compound, space group, system, theory, remark, E_vac − E_CBM [eV], expt.
alpha-GeS, -, "isolated sheet, 1-layer", HSE06@PBE, -, 3.00, GeS (Pnma): electron affinity 4.11 eV (photoemission ionisation energy minus band gap)
alpha-AlLiO2, -, "(11-20) face, 5.6 Å thick layer", r2SCAN+D4, -, 2.06, -
hexagonal LiBC, P6_3/mmc, "(11-20) face, 4.1 Å thick layer", PBE0@PBE, -, 2.79, -
LiCuBr2, Pmn21, "(100) surface, 4.0 Å film", DFT (PBEsol), -, 2.80, -
2H-MoTe2, -, "isolated sheet, 3-layer stack", HSE06@PBE, -, 3.62, "MoTe2 (P63/mmc): electron affinity 4.14 eV (film, 5.6 nm, UPS valence edge combined with the Tauc gap)"
rhombohedral MoSeTe, R3m, "isolated sheet, 1-layer", PBE+rVV10L, doubtful, 4.15, -
α-CsCl, Pm-3m, "(110) surface, 5.8 Å film", HSE06@PBE, -, 0.87, -
monoclinic BaSeS, Cc, "(010) face, 4.9 Å thick layer", DFT (PBE), -, 3.57, -
rhombohedral B2CSe, R3m, "isolated sheet, 2-layer stack", HSE06@PBE, doubtful, 2.95, -
monoclinic In2S2Se, C2, "(100) face, 14.8 Å thick layer", DFT (PBE), -, 5.40, -
monoclinic InLuO3, C2/m, "(100) face, 5.8 Å thick layer", PBE+D4, -, 3.90, -
orthorhombic GeSi5, Imm2, "(100) face, 7.8-Å-thick slab passivated with hydrogen", PBE0@PBE, -, 2.86, -